DFT results

1. Zn₇S₆Se (Imm2, no. 44), under biaxial strain of -1% in the (001) plane: LDA volume 19 Å³ per atom
2. AgCu₂Al₃ (Fmm2, no. 42), under biaxial strain of +0.8% in the (001) plane: PBEsol volume 15 Å³ per atom
3. Hf₂ZrTaO₈ (Amm2, no. 38), uniaxial [010] strain of -4.5%: PET-OMat-S (machine-learned potential) volume 11 Å³ per atom
4. InPS₄ (I-4, no. 82): PBE volume 26 Å³ per atom; vs measured: volume = 23.87 Å³/atom (diffraction)
5. TiWN2 (Pmm2): PET-MAD-S 1.6 (machine-learned potential) volume 10 Å³ per atom
6. eta-Fe₅Si₃: PBE volume 11 Å³ per atom; vs measured: volume = 11.58 Å³/atom (diffraction)
7. L10 FeNi (P4/mmm, no. 123), under biaxial strain of +1% in the (001) plane: LDA volume 10 Å³ per atom; vs measured: unstrained FeNi (P4/mmm): volume = 11.49 Å³/atom (diffraction)
8. Ga₂AlP₃ (P6₃mc, no. 186): GFN1-xTB (tight binding) volume 22 Å³ per atom